AuI (P3_221, No. 154) was studied in HSE06+D3, where its theoretical lowest direct bandgap equals 2.77 eV, its theoretical band-gap energy (incl. SOC) equals 2.24 eV, its calculated density equals 8.71 g/cm³ and its energy relative to competing phases equals 52 meV per atom. As measured, AuI (P42/ncm) has a density of 8.25 g/cm³ (293 K, pycnometry).
VFeRuAl (F-43m, No. 216) was studied in HSE06, where its theoretical lowest direct bandgap equals 1.04 eV and its theoretical band-gap energy (incl. SOC) equals 0.71 eV.
Li3Ba2AgTe4 (P-3m1, No. 164) was studied in HSE06, where its theoretical lowest direct bandgap equals 2.46 eV and its theoretical band-gap energy (incl. SOC) equals 2.20 eV.
Within HSEsol, CuZrNS (R-3m) is found to have a theoretical lowest direct bandgap of 1.65 eV, a calculated density of 5.99 g/cm³ and an energy relative to competing phases of 39 meV per atom.
Within HSE06, CsVTeO6 (Ima2) is found to have a theoretical lowest direct bandgap of 3.47 eV.
Within HSE06, Li6CdGe3Te2Se4S4 (C2, No. 5) is found to have a theoretical lowest direct bandgap of 2.80 eV and a theoretical band-gap energy (incl. SOC) of 2.67 eV.
Within HSE06, Sb3AsS4Br3Cl (P1, No. 1) is found to have a theoretical lowest direct bandgap of 2.57 eV and a theoretical band-gap energy (incl. SOC) of 2.31 eV.
Within HSE06, Hf2TiO6 (P-1, No. 2) is found to have a theoretical lowest direct bandgap of 5.14 eV.
Within HSE06, AlPS4 (P-42c, No. 112) is found to have a theoretical lowest direct bandgap of 4.21 eV, a calculated density of 1.78 g/cm³ and an energy relative to competing phases of -36 meV per atom.
Within HSE06, Sr2FeTiO6 (I4/m, No. 87) is found to have a theoretical lowest direct bandgap of 1.53 eV.
galena (PbS) (Fm-3m, No. 225) was studied in HSE06, where its theoretical lowest direct bandgap equals 0.86 eV. In the lab, it shows a smallest direct gap of 0.41 eV (rocksalt, 300 K, direct).
K2Ta2MoTeO12 (C2) was studied in HSE06, where its theoretical lowest direct bandgap equals 4.26 eV, its calculated density equals 5.18 g/cm³ and its energy relative to competing phases equals 19 meV per atom.
Pb3TiO8 (P2/c, No. 13) was studied in HSE06, where its theoretical lowest direct bandgap equals 1.59 eV and its theoretical band-gap energy (incl. SOC) equals 1.58 eV.
Within HSE06, SrLaMgAsO6 (R3, No. 146) is found to have a theoretical lowest direct bandgap of 5.24 eV and a theoretical band-gap energy (incl. SOC) of 5.15 eV.
Within HSE06, ZnBeGaPN4 (Pc, No. 7) is found to have a theoretical lowest direct bandgap of 5.59 eV, a theoretical band-gap energy (incl. SOC) of 5.19 eV, a calculated density of 5.03 g/cm³ and an energy relative to competing phases of 3 meV per atom.
Within HSE06, Ca2LaMg2Ge2O8(AsO4) (Ibca, No. 73) is found to have a theoretical lowest direct bandgap of 4.98 eV.
Within HSE06+D3, TlYSe2 (Fd-3m, No. 227) is found to have a theoretical lowest direct bandgap of 2.07 eV, a theoretical band-gap energy (incl. SOC) of 1.52 eV, a calculated density of 6.80 g/cm³ and an energy relative to competing phases of 44 meV per atom. When TlYSe2 (monoclinic) is measured, the density is 6.34 g/cm³ (X-ray).
Within HSE06, Zn2PI (I-42d, No. 122) is found to have a theoretical lowest direct bandgap of 2.85 eV and a theoretical band-gap energy (incl. SOC) of 2.68 eV.
KYZnTe3 (Cmcm, No. 63) was studied in HSE06, where its theoretical lowest direct bandgap equals 2.14 eV.
Within HSE06, TiO2 (C2/m, No. 12) is found to have a theoretical lowest direct bandgap of 4.12 eV, a calculated density of 3.75 g/cm³ and an energy relative to competing phases of 31 meV per atom. When TiO2 (anatase, I41/amd) is measured, the smallest direct gap is 3.98 eV (experiment quoted from earlier work). When TiO2 (α) is measured, the density is 4.14 g/cm³.
CsGaAlAsTe2 (P2221) was studied in HSE06+D3, where its theoretical lowest direct bandgap equals 1.75 eV, its theoretical band-gap energy (incl. SOC) equals 1.56 eV, its calculated density equals 5.17 g/cm³ and its energy relative to competing phases equals 55 meV per atom.
Within HSE06, Cd3SiO5 (R3m, No. 160) is found to have a theoretical lowest direct bandgap of 1.96 eV.
Within LDA, tetragonal BiOBr is found to have a theoretical lowest direct bandgap of 2.25 eV. When BiOBr (P4/nmm) is measured, the smallest direct gap is 3.0 eV (293 K, optical absorption).
BaMg5Ge3 (Pnma, No. 62) was studied in r²SCANh, where its theoretical lowest direct bandgap equals 0.50 eV, its theoretical band-gap energy (incl. SOC) equals 0.46 eV, its calculated density equals 3.88 g/cm³ and its energy relative to competing phases equals 5 meV per atom.
Within HSE06, Y6MoO12 (R-3, No. 148) is found to have a theoretical lowest direct bandgap of 3.91 eV, a calculated density of 5.36 g/cm³ and an energy relative to competing phases of 5 meV per atom.
Within HSE06+D3, CsMo2O4F5 (C2/c, No. 15) is found to have a theoretical lowest direct bandgap of 4.89 eV, a theoretical band-gap energy (incl. SOC) of 4.87 eV, a calculated density of 3.93 g/cm³ and an energy relative to competing phases of 43 meV per atom.
Within HSE06, ilmenite-type NiMnO3 (R-3, No. 148) is found to have a theoretical lowest direct bandgap of 3.41 eV. In the lab, NiMnO3 (rhombohedral, R-3) shows a band gap of 2.2 eV (nanostructure, UV-visible absorption).
Ca4SiTe2 (I-42d) was studied in HSE06, where its theoretical lowest direct bandgap equals 1.79 eV and its theoretical band-gap energy (incl. SOC) equals 1.56 eV.
ZnGa2AlGeN5 (P1, No. 1) was studied in HSE06, where its theoretical lowest direct bandgap equals 2.95 eV.
Within HSE06, Y3SbSe3 (I4_132, No. 214) is found to have a theoretical lowest direct bandgap of 0.88 eV and a theoretical band-gap energy (incl. SOC) of 0.69 eV.
Ga2Al4O9 (P3c1, No. 158) was studied in HSE06, where its theoretical lowest direct bandgap equals 6.56 eV.
Within r²SCAN+rVV10, CsCl-type CsI is found to have a theoretical lowest direct bandgap of 4.61 eV. When it is measured, the band gap is 6.2 eV.